First-principles data

Crystal, Symmetry, System, Functional, Computed energy band gap [eV], experimental value
Ba4NiBiO8, Cmmm, +4.5% uniaxial strain along [001], AM05, 0.00, -
Cr3Si-type triniobium aluminide, -, -, HSE06, 0.00, "band gap = 0 eV (a metal, no gap)"
ordered Cd0.6Zn0.4Se0.8Te0.2, Imm2, -, GW (G₀W₀@HSE06), 1.63, -
CdCuGe2P3As, P1, -, HSE06, 0.00, -
ordered BaZr0.5Ti0.5N2, P4mm, -, HSE06, 1.95, -
YRu2Cd3, P6/mmm, at 5 GPa, PBEsol, 0.00, -
vanadyl phosphate (VPO5), P4/nmm, -, TASK, 2.16, -
α-PbO2, Pbcn, -, HSE06, 0.18, "PbO2 (β, P42/mnm): optical gap = 1.7 eV"
FeSi-type PtAl, -, "+1.5% uniaxial strain along [110], other dimensions held", HSEsol, 0.00, "unstrained PtAl (P213): band gap = 0 eV (a metal, no gap)"
HfFe2Pd9, P4/mmm, -, HSE06, 0.00, -
carbonyl sulfide (COS), R3m, at 1 GPa, HISS, 6.48, -
ZrTaSnS6, Cm, "+1% biaxial strain in the (001) plane, other dimensions held", rev-vdW-DF2, 0.00, -
MgFe2Pd9, I4/mmm, I4/mmm order with 56% unlike pairs, PBEsol+DMFT, 0.00, -
Ga7NP3As3, R3m, -, optB88-vdW, 0.00, -
CrWMo2C2N2, P-3m1, -, r2SCAN, 0.00, -
ordered In0.2Ga0.8P0.2As0.8, R3m, -, GW (G₀W₀@r2SCAN), 1.06, -
As2SeTe2, R-3m, on the lattice of Sc2SeTe2, rVV10, 0.35, "unstrained As2SeTe2 (amorphous): optical gap = 0.83 eV (298 K, photon energy where absorption coefficient is about 8 cm-1, optical transmission)"
Mg3Zn3S4Se2, P3m1, +1% uniaxial strain along [1-100], HSE06, 3.04, -
SrSO, Imm2, on the lattice of CaSO, evGW0@r2SCAN, 3.56, -
SnZnSe2, P3m1, -, vdW-DF-cx, 0.45, -
Al3Ga3S6TeSe2, Cm, +1% biaxial strain in the (001) plane, HSE06, 1.58, -
BiVCl6, R-3, -1% uniaxial strain along [0001], HSE06, 2.58, -
fcc Ar, Fm-3m, -, DD-r2SCANH, 14.49, "band gap = 14.16 eV (solid, 4.2 K, exciton absorption series limit)"
ordered Ta1.5Nb0.5O5, P1, -, SCAN, 3.34, -
InAl2C, P6_3/mmc, -, rMS-RPBEl, 0.00, -
Zr3N, P6_322, -, HSE06, 0.00, -
PtAu2AgIn2, R3m, -, HSE06, 0.00, -
CaRhO6Br, P312, +2.4% biaxial strain in the (0001) plane, B1WC, 2.23, -
ordered Hf0.2Ti0.8W, P4/mmm, -, r2SCAN, 0.00, -
YBa2Ag3O6, P4/mmm, -, r2SCAN-L, 0.00, -
Ca2PdAu3In2, P3m1, -, r2SCAN+SOC, 0.00, -
ordered Cs0.5Rb0.5Cu2Cl2I, Pm, -, HSE06, 3.45, -